NaSrInO<sub>3</sub> (C2/m) | hybrid DFT (HSE06) | calculated min. direct gap 4.06 eV | density 5.53 g/cm^3 | ΔE vs. competing phases 44 meV per atom
CsNa<sub>2</sub>As (Fm-3m) | DFT (r2SCAN) | magnetization M 0.00 Bohr magnetons per atom
LiHgAs2O6 (R-3) | r²SCAN+rVV10 | magnetization M 0.00 Bohr magnetons per atom
Cu<sub>3</sub>Ga<sub>5</sub> (I4/mcm) | DFT (r2SCAN) | mean atomic volume 15.0 Å3/atom
Sc2ZrIn (P4/mmm), compare: mixture | DFT (LDA) | DFT-LDA atomic volume 20.89 Å3/atom | formation energy in the local density approximation -0.324 eV per atom | largest atomic magnetic moment in the local density approximation 0.00 μB
Ba<sub>3</sub>La<sub>9</sub>AsSe<sub>15</sub> (R3) | r²SCAN+rVV10 | density 6.21 g/cm^3 | ΔE vs. competing phases -1 meV per atom | cohesive energy 5.50 eV per atom
ximengite (BiPO<sub>4</sub>) | hybrid DFT (HSE06) | calculated band gap 5.78 eV [measured: BiPO4 (P21/c): optical gap 3.8 eV (from a Tauc plot for an indirect gap, at an unstated temperature, by diffuse reflectance, on a powder)]
YSiB (I4<sub>1</sub>md) | DFT (r2SCAN) | enthalpy of formation -0.66 eV per atom
ThCr2Si2-type BaPd<sub>2</sub>As<sub>2</sub> (I4/mmm) | DFT (r2SCAN) | minimum plasma energy over polarizations 4.32 eV | solar absorptance α<sub>s</sub> (flat surface) 48 % | plasmonic quality factor −ε<sub>1</sub>/ε<sub>2</sub> at 633 nm 0.25 | optical reflectivity at a wavelength of 633 nm 55 % | visible light transmittance of a film 10 nm thick 42 % | polarization contrast in reflectance at 633 nm 18 points
K<sub>3</sub>Ta<sub>3</sub>O<sub>6</sub>(BO<sub>3</sub>)<sub>2</sub> (P-62m) | DFT (r2SCAN) | density 5.54 g/cm^3 | ΔE vs. competing phases -16 meV per atom | cohesive energy 6.51 eV per atom [measured: density 5.61 g/cm³ (single crystal, measured density)]
B2 ZrPd (Pm-3m) | DFT (r2SCAN) | density 8.82 g/cm^3 | cohesive energy 5.46 eV per atom | D(E<sub>F</sub>) 1.088 per eV per atom
SrGa<sub>2</sub>I<sub>4</sub> (I4/mmm), start: r²SCAN | G0W0 from r²SCAN | G0W0-corrected r2SCAN minimum direct band gap 2.62 eV | minimum direct gap minus fundamental gap from G0W0 on top of r2SCAN 0.00 eV